Benchmark for Cd(N2H5)2(SO4)2 (P-1)

Volume: calculated: r2SCAN+rVV10 8.91 Å³/atom | lab: 9.10 Å³/atom (120 K, diffraction)